How well do first-principles methods describe C4H8F4MoN2O4Zn (P3121)?

Volume: calculated: r²SCAN+rVV10 9.9 Å³/atom | lab: 10.32 Å³/atom (153 K, diffraction)